Simulation summary

compound, symmetry, case, method, remark, result, expt.
Sn3CuBa2, Fmmm, (010) slab, r2SCAN+rVV10, -, WF 1.34 eV, -
MgTi2O10P2, P2_1/c, -, r2SCAN0, -, calculated direct band gap 6.41 eV; ρ 3.33 g cm⁻³; E_hull (compound itself excluded from the hull) -10 meV/atom, "band gap = 3.37 eV (powder, diffuse reflectance)"
orthorhombic TiCaO3, Pnma, -, DFT (r2SCAN), -, heat of formation -3.45 eV atom⁻¹, formation enthalpy = -1658.5 kJ/mol (298 K)
InCdSbS, R3m, -, r2SCAN+rVV10, without scattering by electrons, "κph,a (300 K, r2SCAN BTE) 7.14 W/(m K); b-axis lattice thermal conductivity at 300 K from the Boltzmann transport equation with r2SCAN 7.14 W/(m K); r2SCAN BTE lattice thermal conductivity along c at 300 K 6.39 W/(m K); isotope-pure κph at T = 300 K, averaged over directions (BTE, r2SCAN) 6.95 W/(m K); phonon thermal conductivity κph in the direction where it is highest, from the Boltzmann equation with r2SCAN at 300 K 7.14 W/(m K)", -